Calculated properties

r2SCAN run on gamma-Si3N4 (Fd-3m, No. 227), (111) in-plane biaxial strain of +2% finished: minimum optical phonon frequency ω_min at the Γ point (imaginary modes negative) = 304.3 cm-1
SevenNet-l3i5 (machine-learned potential) run on TaAlCu4 (F-43m) finished: minimum optical phonon frequency ω_min at the Γ point (imaginary modes negative) = 40.58 cm-1
HSE06 run on Heusler GaMnCo2, +1.5% [111] uniaxial strain (remark: doubtful) finished: minimum optical phonon frequency ω_min at the Γ point (imaginary modes negative) = 166.7 cm-1
GFN1-xTB (tight binding) run on Pb4GeSe2Te3 (R3m, No. 160) finished: minimum optical phonon frequency ω_min at the Γ point (imaginary modes negative) = -103.5 cm-1
PBEsol run on Ga4HgAs4S (R3m, No. 160) finished: minimum optical phonon frequency ω_min at the Γ point (imaginary modes negative) = 27.05 cm-1
r2SCAN run on AgScSSe (R-3m, No. 166) finished: minimum optical phonon frequency ω_min at the Γ point (imaginary modes negative) = 63.73 cm-1
r2SCAN run on BeCd3Te4 (Pmm2) finished: minimum optical phonon frequency ω_min at the Γ point (imaginary modes negative) = 32.61 cm-1, direction-averaged lattice contribution to the thermal conductivity at 300 K = 4.121 W m⁻¹ K⁻¹, direction-averaged lattice contribution to the thermal conductivity at 300 K with every element isotopically pure = 4.189 W m⁻¹ K⁻¹
HSE06+D3 run on InGa3Te3S (P3m1), at 0.5 GPa finished: minimum optical phonon frequency ω_min at the Γ point (imaginary modes negative) = 17.55 cm-1
PET-OMAD-S (machine-learned potential) run on Ga3InAsP3 (R3m, No. 160) finished: minimum optical phonon frequency ω_min at the Γ point (imaginary modes negative) = 45.23 cm-1
PBEsol run on Bi2Ba5OSe (P4/mmm, No. 123), at the lattice parameters of Ba5Bi2OTe finished: minimum optical phonon frequency ω_min at the Γ point (imaginary modes negative) = -86.71 cm-1
PET-OMAD-S (machine-learned potential) run on β-WP2 finished: minimum optical phonon frequency ω_min at the Γ point (imaginary modes negative) = 149.7 cm-1
rVV10 run on orthorhombic CuTe, (001) in-plane biaxial strain of +4.5% finished: minimum optical phonon frequency ω_min at the Γ point (imaginary modes negative) = 65.89 cm-1
r2SCAN run on orthorhombic VInO4, (100) in-plane biaxial strain of +1.5% finished: minimum optical phonon frequency ω_min at the Γ point (imaginary modes negative) = 109.3 cm-1, average electronic part of the relative permittivity = 3.836, direction-averaged n(0) = 1.959
PET-OMat-S+D3(BJ) (machine-learned potential) run on monoclinic SiAs, under 3 GPa finished: minimum optical phonon frequency ω_min at the Γ point (imaginary modes negative) = 59.73 cm-1
r2SCAN run on C54 NbSi2 finished: minimum optical phonon frequency ω_min at the Γ point (imaginary modes negative) = 200.2 cm-1
HSE06 run on Ir2CaSrSi2 (P4mm, No. 99) finished: minimum optical phonon frequency ω_min at the Γ point (imaginary modes negative) = 109.3 cm-1
PBEsol run on Zn4MgSe2Te3 (R3m, No. 160) finished: minimum optical phonon frequency ω_min at the Γ point (imaginary modes negative) = 27.29 cm-1
PBEsol run on LuMg2Sr (P4/mmm, No. 123) finished: minimum optical phonon frequency ω_min at the Γ point (imaginary modes negative) = 80.14 cm-1
PBEsol run on CoW (Pmma, No. 51), +1.5% biaxial strain in (001), no Poisson relaxation finished: minimum optical phonon frequency ω_min at the Γ point (imaginary modes negative) = 66.95 cm-1
PBEsol run on KHClI (Pm, No. 6), under 2 GPa finished: minimum optical phonon frequency ω_min at the Γ point (imaginary modes negative) = 52.85 cm-1, average electronic part of the relative permittivity = 3.376, direction-averaged n(0) = 1.837
r2SCAN+D3(BJ) run on Bi2Sb2S3Te3 (R-3m) finished: minimum optical phonon frequency ω_min at the Γ point (imaginary modes negative) = 16.18 cm-1
PBEsol run on GeO2 (I-4) finished: minimum optical phonon frequency ω_min at the Γ point (imaginary modes negative) = 15.66 cm-1
SevenNet-0 (machine-learned potential) run on Sn5Ge3Si2 (R3m) finished: minimum optical phonon frequency ω_min at the Γ point (imaginary modes negative) = 24.39 cm-1
PBEsol run on ZrTaGe2Si2 (C2/m) finished: minimum optical phonon frequency ω_min at the Γ point (imaginary modes negative) = 122.6 cm-1, EPC constant λ = 0.596, electronic mean free path at T = 300 K = 4.946 nm
PBEsol run on CsBr (P63/mmc), on the lattice of CsI finished: minimum optical phonon frequency ω_min at the Γ point (imaginary modes negative) = 19.15 cm-1
r2SCAN run on ZnHgCd2Te4 (Pmm2, No. 25) finished: minimum optical phonon frequency ω_min at the Γ point (imaginary modes negative) = 22.83 cm-1
r2SCAN+SOC run on GaY (Cmcm, No. 63) finished: minimum optical phonon frequency ω_min at the Γ point (imaginary modes negative) = 100.7 cm-1
PBEsol run on emplectite BiCuS2, under 4.5 GPa finished: minimum optical phonon frequency ω_min at the Γ point (imaginary modes negative) = 22.03 cm-1, direction-averaged lattice contribution to the thermal conductivity at 300 K = 3.124 W m⁻¹ K⁻¹, direction-averaged lattice contribution to the thermal conductivity at 300 K with every element isotopically pure = 3.133 W m⁻¹ K⁻¹ [observed: BiCuS2 (Pnma) at ambient pressure: thermal conductivity 0.5 W/(m K) (300 K)]
optB88-vdW run on Ag2Zr (I4/mmm, No. 139) finished: minimum optical phonon frequency ω_min at the Γ point (imaginary modes negative) = 130.6 cm-1
PBEsol run on MgLi2Cl2Br2 (Cmmm, No. 65) finished: minimum optical phonon frequency ω_min at the Γ point (imaginary modes negative) = 74.62 cm-1, average electronic part of the relative permittivity = 3.244, direction-averaged n(0) = 1.801
vdW-DF2 run on Al2InGaAsSb3 (Amm2) finished: minimum optical phonon frequency ω_min at the Γ point (imaginary modes negative) = 36.28 cm-1
rVV10 run on VMgI4 (R-3m, No. 166), +3.6% [11-20] uniaxial strain finished: minimum optical phonon frequency ω_min at the Γ point (imaginary modes negative) = 18.16 cm-1